Simulation summary

Task: estimate the EAM (force field) result for tetragonal intermetallic PdAu₄Ag₃ (space group I4/mmm) (+2.4% biaxial strain parallel to (001), zero out-of-plane strain).
Answer: E_strain 16.98 meV per atom and average in-plane normal stress (+ tensile, − compressive) 6.299 GPa

Task: estimate the AM05 result for Ti3C2N (space group Immm).
Answer: near-Fermi-level density of states (DOS, window half-width ≈ 0.2 eV) 0.265 states/eV per atom

Q: What does r2SCAN+D3(BJ) give for monoclinic ordered Ti₀.₇₅Zr₀.₂₅S₀.₇₅Se₁.₂₅ (space group Cm)?
A: The distance from sulfur to the closest atom in its first coordination shell is 2.424 Å and the longest center-to-vertex distance in the S coordination polyhedron is 2.517 Å.

Q: What does Stillinger-Weber (force field) give for trigonal ordered Cd₀.₇₅Zn₀.₂₅Se₀.₆₂₅Te₀.₃₇₅ (space group P3m1) (+1.5% [0001]/[11̄00] shear strain)?
A: The E_strain is 0.455 meV per atom and the shear stress is 0.343 GPa.

Q: What does HSE12s give for rhombohedral CsNa₂Sb (cesium sodium antimonide) (space group R3m)?
A: The computed bandgap energy is 0.62 eV.

Q: What does r²SCAN give for rhombohedral Mg₂LaTaO₆ (magnesium lanthanum tantalum oxide) (space group R3̄) (at 10 GPa)?
A: The cell length a is 5.477 Å, the cell parameter along the c axis is 14.04 Å, the density ρ is 6.346 g/cm^3, the average distance from each atom to its closest neighbor is 2.007 Å, the distance from lanthanum to the closest atom in its first coordination shell is 2.371 Å and the longest center-to-vertex distance in the La coordination polyhedron is 2.371 Å.

Task: estimate the PET-MAD-S 1.6 (machine-learned potential) result for monoclinic KInS₂ (potassium indium sulfide) (space group C2).
Answer: cell volume per atom 34.7 Å^3/atom
Experimentally, KInS2 (C2/c) has a volume of 27.91 Å³/atom (diffraction).

Task: estimate the GGA-PBEsol result for cubic LaSi₃ (lanthanum silicide) (space group Pm3̄m).
Answer: cell volume per atom 19.1 Å^3/atom

Task: estimate the LDA result for Bi2Ir2O7 (space group Fd-3m) (-1.5% biaxial strain in the (111) plane).
Answer: near-Fermi-level density of states (DOS, window half-width ≈ 0.4 eV) 0.336 states/eV per atom

Q: What does GGA-PBEsol give for Mg6SnO8 (space group Fm-3m) (+0.75% biaxial strain in the (001) plane) (remark: doubtful)?
A: The hole effective mass (harmonic mean over directions) is 1.545 m_e.

Q: What does PET-OMat-S (machine-learned potential) give for tetragonal intermetallic HfPtMn (space group I4mm)?
A: The compression modulus is 131 GPa.

Q: What does PET-OMat-S+D3(BJ) (machine-learned potential) give for rhombohedral KHCl₂ (space group R3̄m) (same cell size and shape as KHBr₂)?
A: The compression modulus is 5 GPa.

Task: estimate the HSE06 result for orthorhombic HfYNO₂ (space group I2₁2₁2₁) (at 5 GPa).
Answer: computed Eg^dir 4.272 eV and hole effective mass (harmonic mean over directions) 0.970 m_e

Task: estimate the rVV10 result for monoclinic TaPt₃Se₈ (tantalum platinum selenide) (space group C2/m) (-0.8% [001] uniaxial strain).
Answer: cell volume per atom 22.8 Å^3/atom

Task: estimate the r²SCAN result for tetragonal WPdNi₂Ge₂ (tungsten palladium nickel germanide) (space group P4mm) (+3.38% [110]/[001] shear strain).
Answer: average distance from each atom to its closest neighbor 2.415 Å, distance from nickel to the closest atom in its first coordination shell 2.362 Å and longest center-to-vertex distance in the Ni coordination polyhedron 2.888 Å

Task: estimate the PET-OMAD-S (machine-learned potential) result for trigonal AlIn₅As₄Sb₂ (space group P3m1).
Answer: compression modulus 50 GPa